First-principles data

Calculations on Zr3P2O3 (Cmcm) with HSE (remark: doubtful) yield a reciprocal of the direction-averaged inverse hole effective mass of 1.760 m₀. Calculations on Ca<sub>2</sub>PdSe (R-3m) with r2SCANh yield a calculated energy gap of 0.91 eV. With PET-OMAD-S (machine-learned potential), we obtain for Zr2In (I4/mmm) a B<sub>0</sub> of 93 GPa. Calculations on Y<sub>2</sub>GeO<sub>5</sub> (Cmc2<sub>1</sub>) (+2% (001) biaxial strain) with optB88-vdW yield a calculated smallest direct gap of 2.388 eV. With r2SCAN+D4, we obtain for Be<sub>2</sub>CdZnSe<sub>4</sub> (R3m) a reciprocal of the direction-averaged inverse hole effective mass of 0.485 m₀. Calculations on KLiMg<sub>3</sub>O<sub>4</sub> (Cm) with GGA-PBEsol yield a mean atomic volume of 12.3 A^3/atom. With optB86b-vdW, we obtain for VAu (P4/mmm) (at the lattice parameters of VPt) a calculated energy gap of 0.00 eV. With GGA-PBEsol, we obtain for BaZnInGa<sub>2</sub> (Imm2) a lowest zone-center optical phonon frequency (negative if imaginary) of 67.91 1/cm, an electron-phonon interaction constant lambda of 0.457 and an electron mean free path at 300 K of 8.428 nm. Calculations on Ru<sub>2</sub>AlSi<sub>2</sub> (P-3m1) (at the lattice parameters of Co<sub>2</sub>AlSi<sub>2</sub>) with GGA-PBEsol yield an electronic density of states near the Fermi level (within about 0.2 eV) of 0.465 states/eV per atom. Calculations on ScGa<sub>2</sub>AlN<sub>4</sub> (Pmm2) (+3% [100] uniaxial strain, lateral dimensions fixed) with HSE12s yield a calculated smallest direct gap of 4.002 eV. With GGA-PBEsol, we obtain for TiNbN2 (Pmm2) a mean atomic volume of 10.1 A^3/atom. Calculations on ZnBeSe<sub>2</sub> (I-42d) (+1.5% shear deformation between [110] and [001]) with GGA-PBEsol yield a strain energy E<sub>s</sub> of 0.697 meV/atom and a shear component of the stress tensor of 0.768 GPa. Calculations on La2O2Te (P-3m1) with GGA-PBEsol yield a B<sub>0</sub> of 89 GPa. With GGA-PBEsol, we obtain for Ba2NbS2Se2 (I4/mmm) an electrical resistivity at 300 K of 81.2 μΩ-cm. With HSE, we obtain for In<sub>2</sub>AlGaN<sub>3</sub>As (Pm) a calculated energy gap of 0.00 eV. With PET-MAD-S 1.6 (machine-learned potential), we obtain for MoPtAl<sub>2</sub> (P4/mmm) (-3% (001) biaxial strain) a mean atomic volume of 14.2 A^3/atom. With PET-OMAD-S (machine-learned potential), we obtain for SrCaAuSb (F-43m) (-0.75% strain applied along the [100] axis) a lowest zone-center optical phonon frequency (negative if imaginary) of 42.56 1/cm. Experimentally, unstrained Al2O3 (θ, C2/m) has a band gap of 7.4 eV. Calculations on θ-Al<sub>2</sub>O<sub>3</sub> (+0.8% strain applied along the [100] axis) with rMS-RPBEl yield a calculated energy gap of 5.22 eV. Experiment gives unstrained HfSiO4 (I41/amd) a thermal conductivity of 11 W/(m K) (polycrystal, 295 K) and a thermal conductivity of 13.3 W/(m K) (polycrystal, 97.6% dense, 303 K, laser flash and hot disk). With PET-OMat-S+D3(BJ) (machine-learned potential), we obtain for zircon-type HfSiO<sub>4</sub> (+3% (001) biaxial strain) a lattice thermal conductivity at 300 K, averaged over x, y and z of 13.67 W/m-K, a basal-plane (⊥ c) lattice thermal conductivity at T = 300 K of 11.96 W/m-K, a c-axis phonon thermal conductivity κ<sub>ph</sub> at T = 300 K of 17.11 W/m-K and an average lattice thermal conductivity of the isotopically pure crystal at 300 K of 13.76 W/m-K. Calculations on As<sub>4</sub>Se<sub>3</sub> (R-3m) with MACE-MPA-0+D3(BJ) (machine-learned potential) yield a B<sub>0</sub> of 54 GPa. With GGA-PBEsol, we obtain for LaRhPb3 (I4mm) a C<sub>33</sub> of 95.59 GPa, a C<sub>44</sub> of 1.06 GPa and a Poisson's ratio (Hill) of 0.434. Calculations on MgHg<sub>5</sub>S<sub>3</sub>Se<sub>3</sub> (P3m1) with WC yield a formation energy from the elements of -0.36 eV per atom. With SOGGA11, we obtain for half-Heusler TiPtGe (+1% strain applied along the [001] axis) a calculated smallest direct gap of 1.736 eV. With PET-OMat-S (machine-learned potential), we obtain for SrSnS<sub>2</sub> (Pm) a Hill shear modulus of 19.18 GPa, a polycrystalline Young's modulus (Hill) of 49.19 GPa, a Poisson's ratio (Hill) of 0.282, an aggregate compressional wave velocity V<sub>P</sub> of 3.918 km/s, a shear sound speed (polycrystalline) of 2.158 km/s and a Debye characteristic temperature from elastic data of 237.9 K.